DFT results

MS-PBEl predicts that cubic CaSiO3 perovskite [Pm-3m, #221] has a theoretical energy band gap of 4.2 eV. HISS predicts that BeCd2ZnSe4 [R3m, #160] (using the BeCd2ZnS4 cell parameters) has a theoretical energy band gap of 2.6 eV. rev-vdW-DF2 gives MgCdS2 [P4/mmm] (on the lattice of MgCdSe2) (remark: doubtful: the gap is so narrow that the bands may be crossed or inverted) a theoretical energy band gap of 0.1 eV. M08-SO gives Li2InGaSeTe3 [P1, #1] (under 6 GPa pressure) a theoretical energy band gap of 2.7 eV. HSE predicts that V5Pt [Cmmm, #65] has a theoretical energy band gap of 0.0 eV. HSE predicts that La2AuCuGe2 [P3m1] has a theoretical energy band gap of 0.0 eV. HSE predicts that ScMgLa2 [Pmm2, #25] has a theoretical energy band gap of 0.0 eV. LC-ωPBE predicts that Al2SbAs [P-4m2] has a theoretical energy band gap of 5.4 eV. HSE gives ZrV3C2N2 [Pmmm, #47] a theoretical energy band gap of 0.0 eV. In the lab, unstrained SiC (8-layer polytype, P63mc) shows a band gap of 2.8 eV (optical). PBEsol+D3(BJ) predicts that SiC [P3m1, #156] (uniaxial [11-20] strain of -3%) has a theoretical energy band gap of 1.5 eV. r²SCAN predicts that BaCaO2 [Pmma] has a theoretical energy band gap of 2.6 eV. GW (G0W0@HSE06) predicts that MgHg2ZnTe4 [P3m1, #156] has a theoretical energy band gap of 1.0 eV. MS-PBEl predicts that Nb4AsP3 [Pmm2] (-4.5% biaxial strain in the (001) plane, other dimensions held) has a theoretical energy band gap of 0.0 eV. revPBE0 gives Ga2AlNP2 [Imm2, #44] (-2% equibiaxial strain in (001)) a theoretical energy band gap of 1.7 eV. DD-r²SCANH predicts that tetragonal SrZrO3 [I4/mcm] has a theoretical energy band gap of 6.3 eV. GGA-PBEsol predicts that CuAl3 [P4/nmm, #129] (using the AgAl3 cell parameters) has a theoretical energy band gap of 0.0 eV. When unstrained NbSe2 (2H, P63/mmc) is measured, the band gap is 0 eV (a metal, no gap). HSE06+D3(BJ) gives 2H-NbSe2 (+3% equibiaxial strain in (0001)) a theoretical energy band gap of 0.0 eV. As measured, unstrained Cu2SiS3 (Cc) has a band gap of 2.56 eV (powder). r²SCAN+D4 gives monoclinic Cu2SiS3 [Cc] (+3.6% uniaxial strain along [001]) a theoretical energy band gap of 1.3 eV. GAM gives Li3Au4Zn [P4/mmm] (remark: doubtful: it relaxed to a cell whose proportions differ from the given one's by over 8%) a theoretical energy band gap of 0.0 eV. HISS predicts that Fr2MoOCl5 [I4mm, #107] has a theoretical energy band gap of 3.7 eV. GGA-PBEsol predicts that Ga2Al2AsBi3 [P3m1, #156] (using the Ga2Al2AsSb3 cell parameters) has a theoretical energy band gap of 0.0 eV. r²SCAN gives HfPtPd2 [P4/mmm] a theoretical energy band gap of 0.0 eV. HISS predicts that CuBC4N4 [P-43m, #215] has a theoretical energy band gap of 5.5 eV. B1WC predicts that Mg2YNbO6 [R3, #146] has a theoretical energy band gap of 5.3 eV. HSE gives AgCuHfSe3 [Cmcm, #63] a theoretical energy band gap of 1.0 eV. Experiment gives Ga0.75Al0.25As (alloy, F-43m) a band gap of 1.81 eV (film, 300 K, direct, reflectivity). PBE0 predicts that Ga3AlAs4 [Pm, #6] has a theoretical energy band gap of 2.2 eV. HSE gives Lu2Pd2PBiO2 [P4mm, #99] a theoretical energy band gap of 0.0 eV. B1WC predicts that Mg2ZnCdTe4 [Pm] (+2.4% biaxial strain in the (001) plane) has a theoretical energy band gap of 2.1 eV. HSE gives vacancy-ordered double perovskite Cs2SnBr6 [Fm-3m] a theoretical energy band gap of 2.7 eV. HSEsol gives Pd2P [Fm-3m, #225] a theoretical energy band gap of 0.0 eV. Experimentally, unstrained Cu2O (cuprite, Pn-3m) has a band gap of 2.17 eV. GLLB-SC gives Cu2O [Pn-3m] (+2.25% uniaxial strain along [111]) a theoretical energy band gap of 1.1 eV. HSE predicts that Ca2CdTe3 [P-3m1] has a theoretical energy band gap of 1.8 eV.